| crystal | space group | system | functional | computed band-gap energy [eV] | experiment |
|---|---|---|---|---|---|
| 4H-stannic sulfide | - | at 3 GPa | HSE06+D3(BJ) | 1.84 | SnS2 (4-layer polytype, P63mc) at ambient pressure: band gap = 2.22 eV (optical absorption) |
| TeO3 | R-3c | +1.2% biaxial strain in the (0001) plane | LAK | 2.01 | unstrained TeO3 (R-3c): band gap = 3.1 eV (reanalysis of a published diffuse reflectance spectrum) |
| In1 Li2 Se4 Y1 | #10 | - | DD-PBE0 | 1.48 | - |
| Ga1 Ir1 Rh1 Zn1 | #216 | - | TM | 0.00 | - |
| Ga2 Se1 Y2 | #166 | - | HSE12 | 0.00 | - |
| Br6 K3 Lu1 | #146 | - | rSCAN | 5.22 | - |
| Co2 Ge2 Zr1 | #139 | +1.6% biaxial strain in the (110) plane, other dimensions held | HSE03 | 0.00 | - |
| ordered Ge0.5Si3.5C | #160 | at 2 GPa | HSE06 | 0.00 | - |
| ordered In0.25Ga0.75P | #38 | on the lattice of InGa3As4 | HSE06 | 1.27 | - |
| Ge1 Pb1 Si1 | #12 | on the lattice of SnGeSi | HSE06 | 0.00 | - |
| Ge1 Ir1 La1 | #194 | - | PBEsol | 0.00 | Ge1 Ir1 La1 (tI12 (LaPtSi), I41md): band gap = 0 eV (a metal, no gap) |
| Bi1 Ti1 Zr1 | #139 | - | PBEsol+DMFT | 0.00 | - |